Al4BAs3Bi2 (space group R3m) was studied in DFT-PBEsol, where its mean atomic volume equals 24.3 Å³/atom.
CuPt4 (space group I4/m) ((001) biaxial strain, ε = +1.6%) was studied in r2SCAN+SOC, where its mean atomic volume equals 14.7 Å³/atom.
Within PET-MAD-S 1.6 (machine-learned potential), orthorhombic copper germanium selenide ((001) biaxial strain, ε = +0.5%) is found to have a mean atomic volume of 21.7 Å³/atom. Measurements on unstrained Cu2GeSe3 (Cc) find a volume of 21.48 Å³/atom (293 K, diffraction).
Fe3GaAl2 (space group P4/mmm) ((001) biaxial strain, ε = -3.6%) was studied in DFT-PBEsol, where its mean atomic volume equals 11.2 Å³/atom.
CuSnSbTe (space group R3m) was studied in DFT-r2SCAN, where its mean atomic volume equals 30.1 Å³/atom.
Within r2SCAN50, ordered Cd0.4Zn0.6S0.4Se0.6 (space group R3m) is found to have a mean atomic volume of 23.5 Å³/atom.
Ag3NbSe3Te (space group R3m) was studied in PET-OMAD-S (machine-learned potential), where its mean atomic volume equals 28.9 Å³/atom.
Within DFT-r2SCAN, CsRbNaAlH6 (space group F-43m) ((001) biaxial strain, ε = -1%) is found to have a mean atomic volume of 14.9 Å³/atom.
Within PET-OMAD-S (machine-learned potential), Si4C3Ge (space group P-43m) is found to have a mean atomic volume of 12.6 Å³/atom.
Ba2LaAu (space group P4/mmm) was studied in DFT-PBEsol, where its mean atomic volume equals 37.3 Å³/atom.
Within SCAN+rVV10, V2Se (space group P4/nmm) is found to have a mean atomic volume of 15.7 Å³/atom.
SrAgBi (space group P-6m2) was studied in DFT-PBEsol, where its mean atomic volume equals 30.0 Å³/atom. As measured, SrAgBi (P63/mmc) has a volume of 29.10 Å³/atom (diffraction).
Within r2SCAN+SOC, ordered AgGa1.5Al1.5 (space group R32) is found to have a mean atomic volume of 17.0 Å³/atom.
Within SCAN, Fe2AlSi (space group P4/mmm) ((100) biaxial strain, ε = -2.4%) is found to have a mean atomic volume of 10.3 Å³/atom.
Within DFT-PBEsol, cesium azide (CsN3) (space group P4/mmm) is found to have a mean atomic volume of 22.0 Å³/atom.
Ti2Co (space group I4/mmm) was studied in DFT (LDA), where its mean atomic volume equals 13.3 Å³/atom. As measured, Ti2Co (Fd-3m) has a volume of 12.70 Å³/atom (diffraction).
Within MACE-MPA-0 (machine-learned potential), BaScSiF (space group P4/nmm) ((100) biaxial strain, ε = +0.75%) is found to have a mean atomic volume of 25.6 Å³/atom.
FrGaO2 (space group I-42d) ((001) biaxial strain, ε = -2.4%) was studied in DFT-r2SCAN, where its mean atomic volume equals 18.3 Å³/atom.
SbSeCl (space group P21/m) was studied in SevenNet-0+D3(BJ) (machine-learned potential), where its mean atomic volume equals 27.0 Å³/atom.
NiSn (space group P6_3/mmc) (uniaxial [0001] strain of -0.75%) was studied in HSEsol, where its mean atomic volume equals 16.3 Å³/atom. In experiments on unstrained NiSn (P63/mmc), the volume is 18.18 Å³/atom (diffraction).
PNO (space group I2_12_12_1) (uniaxial [100] strain of -0.8%) was studied in r2SCAN+D4, where its mean atomic volume equals 12.1 Å³/atom.
Co2PdSn4 (space group R-3m) ((0001) biaxial strain, ε = +2.25%) was studied in DFT-r2SCAN, where its mean atomic volume equals 19.3 Å³/atom.
GaSH (space group P-6m2) was studied in DFT (LDA), where its mean atomic volume equals 11.5 Å³/atom.
Within PET-MAD-S 1.6 (machine-learned potential), SrBeSbH (space group P3m1) (uniaxial [0001] strain of +3%) is found to have a mean atomic volume of 19.5 Å³/atom.